First-principles data

Formula  Space group  Case  expt.  Functional  Remark  Result
WSSe  -  2D slab, two layers, turned 180°, S over Se  -  DFT-HSE06  doubtful  ionization energy 4.81 eV
ordered InGa$_{0.5}$Al$_{0.5}$O$_{3}$  R3  -  -  vdW-DF-cx  -  harmonic average of the effective mass of holes over crystal directions 1.730 mₑ
MoSeTe  -  sheet  -  DFT-r2SCAN  doubtful  electron affinity χ 4.19 eV
ordered CdTe$_{0.25}$S$_{0.25}$Se$_{0.5}$  P3m1  2 + 2 superlattice  -  DFT-r2SCAN  -  volume per atom 29.5 A^3/atom
intermetallic AgCu$_{3}$Ni$_{2}$Al$_{2}$  Pmm2  -  -  DFT-r2SCAN  -  electronic density of states near the Fermi level (within about 0.4 eV) 0.440 states/eV per atom
wurtzite HgSe  -  -  HgSe (F-43m): volume 27.98 Å³/atom (diffraction)  DFT-PBE  -  volume per atom 30.9 A^3/atom
ordered Mg$_{0.5}$Cd$_{0.5}$Te  P$\bar{4}$m2  -  -  HSE06@PBE  -  theoretical E$_{gap}$ 2.25 eV
TaS$_{2}$ (tantalum sulfide)  -  2D slab, two layers, turned 180°, S over Ta  -  PBE+D3(BJ)  -  electronic density of states near the Fermi level (within about 0.2 eV) 0.748 states/eV per atom; binding energy per unit area between the two layers 0.505 J/m^2
LuAuGe (lutetium gold germanide)  P6$_{3}$mc  -  volume 19.68 Å³/atom (diffraction)  optB88-vdW  -  volume per atom 20.5 A^3/atom
CoBr2  -  sheet  -  rev-vdW-DF2  -  electron affinity χ 5.97 eV
WS$_{2}$ (tungsten sulfide)  -  2D slab  -  PW91  -  electron affinity χ 3.80 eV
Sc4AlGaN6  Pmmn  2 + 2 superlattice  -  DFT-PBE  -  mean nearest-neighbour (NN) distance of aluminum for a coordination number of 6 2.160 Å
intermetallic MoNiCuIr  Pmmm  -  -  PET-OMat-S (machine-learned potential)  -  VRH shear modulus G 72.52 GPa; Hill Young's modulus E$_{H}$ 197.7 GPa; maximum zone-centre vibrational frequency of the computational cell 228.3 cm⁻¹; ν (Hill average) 0.363; polycrystalline longitudinal elastic wave velocity v$_{l}$ 5.114 km s⁻¹; shear sound speed (polycrystalline) 2.372 km s⁻¹
LiBiSn$_{2}$O$_{6}$ (lithium bismuth tin oxide)  R3  -  -  DFT-r2SCAN  -  electron effective mass m* 0.76 mₑ
SnSSe  -  sheet, two layers, turned 180°, Se over Se  -  DFT (LDA)  -  theoretical direct gap E$_{g}$,dir 1.058 eV
YLuO3  P-3m1  2 + 2 superlattice  -  mBJ  -  electron effective mass m* 1.10 mₑ
MoSe$_{2}$ (molybdenum selenide)  -  2D slab, two layers, turned 180°, Se over a hollow  -  DFT-PBE  -  electron affinity χ 3.91 eV
BiSbTe3  -  sheet, two layers, turned 180°, Te over Sb  -  PBE+D3(BJ)  -  theoretical direct gap E$_{g}$,dir 0.567 eV
GeC  -  2D slab, two layers, parallel, C over C  -  DFT-HSE06  -  ionization energy 5.12 eV
WMoCo3Ni3  P-6m2  1 + 1 superlattice  -  RPBE  -  enthalpy of formation -0.03 eV per atom
MoS$_{2}$ (molybdenum sulfide)  -  2D slab, two layers, turned 180°, S over S  -  DFT-HSE06  -  theoretical E$_{gap}$ 2.13 eV
ordered Ga$_{0.75}$Al$_{0.25}$Sb  Amm2  -  -  DFT-r2SCAN  -  volume per atom 29.0 A^3/atom
AlZnPS  R3m  -  -  DFT (LDA)  -  harmonic average of the effective mass of holes over crystal directions 0.348 mₑ
antifluorite Na$_{2}$Se  -  -  -  DFT-PBEsol  -  bulk modulus 26 GPa